According to MACE-MPA-0 (machine-learned potential), orthorhombic SiO2 (space group #33) (uniaxially strained by +0.8% along [001]) has an elastic strain energy of 0.197 meV/atom and a tension-positive uniaxial stress of 0.496 GPa.
Measurements on unstrained Ba2YNbO6 (Fm-3m) find a band gap of 3.8 eV (powder, diffuse reflectance). According to GGA-PBE, cubic double perovskite Ba2YNbO6 (uniaxially strained by -0.75% along [111]) has a computed bandgap energy of 2.99 eV.
At the LDA level, tetragonal LaMnGa2 (space group #123) (+2.4% (001) biaxial strain) shows a N(E) within ~0.2 eV of EF of 0.925 states/eV per atom, a spin polarisation near the Fermi level of -32.80 % and a largest on-site spin moment of 3.010 μB.
At the GGA-PBE level, Hf3NbN4 (space group Pm-3m) shows an atomic volume of 11.4 Å³ per atom.
At the HSE06@PBE level, an ultrathin sheet of WMoTe4 shows an EA of 3.42 eV.
At the LDA level, β-NiMn shows a magnetic moment per atom of 2.11 Bohr magnetons per atom.
According to r²SCAN, hexagonal AgCu2Sn (space group #187) has an atomic volume of 17.8 Å³ per atom.
Experiment gives FeSi (P213) a highest zone-centre phonon of 454 cm⁻¹ (cubic B20, single crystal, 4 K, far-infrared reflectivity). At the GGA-PBEsol level, ε-FeSi (remark: without LO-TO splitting) shows a top zone-centre optical mode of 482 cm⁻¹.